Calculated properties

Task: estimate the HSEsol result for Ti2AuAg3 (space group P4mm) (on the lattice of Sc2AuAg3).
Answer: net magnetic moment 0.3 μB/atom

Task: estimate the LDA result for HfRuI2Br4 (space group No. 12).
Answer: highest zone-centre vibration of the computed cell 258.7 cm⁻¹

Task: estimate the PET-MAD-S 1.6 (machine-learned potential) result for WNb2C3 (space group No. 8).
Answer: volume 11 Å³/atom

Task: estimate the mBEEF result for ordered In0.25Al0.5Ga0.25Sb (space group No. 82).
Answer: volume 31 Å³/atom

Task: estimate the HSE06 result for Nb2Cr3Mo (space group No. 166) ((0001) plane strained biaxially by +1%, remaining dimensions unchanged).
Answer: lowest optical phonon at the zone centre (negative if imaginary) 159.1 cm⁻¹

Q: What does PBEsol give for Mg2GaPN4 (space group No. 31) (+1.6% equibiaxial strain in (001))?
A: The energy relative to the unstrained cell is 5.834 meV/atom and the mean in-plane stress, positive in tension is 5.157 GPa.

Q: What does r2SCAN give for ordered MgS0.25Te0.75 (space group No. 160) (remark: without LO-TO splitting)?
A: The highest zone-center phonon frequency is 364 cm-1.

Q: What does r2SCAN0 give for ordered CsI2.5Cl0.5 (space group No. 166)?
A: The volume is 46 Å³/atom.

Q: What does r2SCAN give for VW4 (space group No. 166)?
A: The resistivity from phonons at 300 K (in the basal plane) is 4.348 μΩ cm, the resistivity from phonons at 300 K (along c) is 4.746 μΩ cm, the electron-phonon coupling constant λ is 0.183 and the electrons' mean free path at 300 K is 23.34 nm.

Task: estimate the PBEsol result for FrLi3S2 (space group No. 164) (-1% equibiaxial strain in (10-10)).
Answer: energy relative to the unstrained cell 0.252 meV/atom and mean in-plane stress, positive in tension -0.121 GPa

Q: What does r2SCAN give for Pb3WO6 (space group C2/m)?
A: The volume is 16 Å³/atom.

Task: estimate the BEEF-vdW result for ordered Sr0.5Ca0.5ZnSn (space group No. 156).
Answer: density of states within about 0.2 eV of the Fermi level 0.159 states/eV per atom

Q: What does r2SCAN+D3(BJ) give for CsScGeBr6 (space group No. 149) (sheared by +4.5% between the [11-20] and [0001] axes)?
A: The energy relative to the unstrained cell is 1.389 meV/atom and the shear stress is 0.246 GPa.

Task: estimate the r2SCAN result for GaB3P4 (space group No. 8).
Answer: mean distance from B to its 4 nearest neighbours 2.025 Å and mean distance from Ga to its 4 nearest neighbours 2.221 Å

Task: estimate the PBEsol result for WNbSi (space group No. 59).
Answer: volume 16 Å³/atom

Task: estimate the r2SCAN result for Ga2Al2As3Sb (space group R3m) (remark: without LO-TO splitting).
Answer: highest zone-center phonon frequency 363 cm-1

Q: What does PBEsol give for La2CoGa (space group No. 160) (remark: doubtful: the average over energy may be far from the value at the Fermi level itself, and can even change the other way)?
A: The density of states within about 0.2 eV of the Fermi level is 0.748 states/eV per atom.

Task: estimate the HLE16 result for Cs2SCl4Br2 (space group No. 139).
Answer: hole mass (harmonic mean over directions) 2.820 m_e

Task: estimate the TM result for AuPd (space group No. 141) (with the lattice vectors of PtPd).
Answer: density of states within about 0.2 eV of the Fermi level 0.698 states/eV per atom

Task: estimate the HSE06 result for SnSi5C6 (space group No. 25).
Answer: volume 11 Å³/atom

Q: What does PET-OMat-S+D3(BJ) (machine-learned potential) give for BrCl (space group No. 8)?
A: The highest zone-centre vibration of the computed cell is 333.9 cm⁻¹.

Task: estimate the HSE06 result for LiRhS2 (space group No. 166).
Answer: volume 16 Å³/atom

Q: What does r2SCAN+D3(BJ) give for spinel CdAl2O4?
A: The calculated smallest direct gap is 3.465 eV.

Q: What does r2SCAN give for Zn6S4SeTe (space group P3m1)?
A: The lattice constant a is 3.929 Å, the lattice constant c is 19.30 Å, the density is 4.681 g/cm³ and the mean distance to the nearest neighbour is 2.364 Å.

Task: estimate the MS-PBEl result for In4SSe3Te2 (space group R3m) (remark: doubtful: it includes the strain energy of another functional's geometry).
Answer: formation energy -0.3 eV/atom

Task: estimate the PET-OMat-S (machine-learned potential) result for AcAg2BS4 (space group No. 23) (-2.4% [100] uniaxial strain).
Answer: lowest optical phonon at the zone centre (negative if imaginary) 32.58 cm⁻¹

Task: estimate the PET-MAD-S 1.6 (machine-learned potential) result for ScCu4Al (space group F-43m).
Answer: longitudinal speed of sound in a polycrystal 5.423 km/s, transverse speed of sound in a polycrystal 3.004 km/s and elastic Debye temperature 417.0 K

Task: estimate the optB88-vdW result for Ni3SeO5 (space group No. 146) (remark: doubtful: the cells may be in different spin or electronic states, so their differences needn't come from the stated change).
Answer: calculated band gap 0.0 eV

Q: What does PBEsol give for ordered Mg0.4Hg0.2Zn0.4Te (space group No. 160)?
A: The lowest optical phonon at the zone centre (negative if imaginary) is 16.77 cm⁻¹.

Measurements on SrO (Fm-3m) find a thermal conductivity of 12 W/(m K) (300 K).
Q: What does PBEsol give for zinc-blende SrO?
A: The mean lattice thermal conductivity at 300 K is 26.22 W/(m K) and the mean lattice thermal conductivity at 300 K with a single isotope of each element is 26.42 W/(m K).

Task: estimate the r2SCAN result for AcSBr (space group P4/nmm) (+1.2% uniaxial strain along [001]).
Answer: lattice constant a 5.115 Å, lattice constant c 7.427 Å, density 5.795 g/cm³, mean distance to the nearest neighbour 3.106 Å, shortest distance from S to its first shell of neighbours 2.972 Å and longest distance from S to its first shell of neighbours 2.972 Å

Q: What does PBEsol give for CaAl2Te4 (space group P4/nbm) (-1% biaxial strain in the (001) plane) (remark: doubtful)?
A: The mean electronic relative permittivity is 8.952 and the long-wavelength refractive index (mean over directions) is 2.992.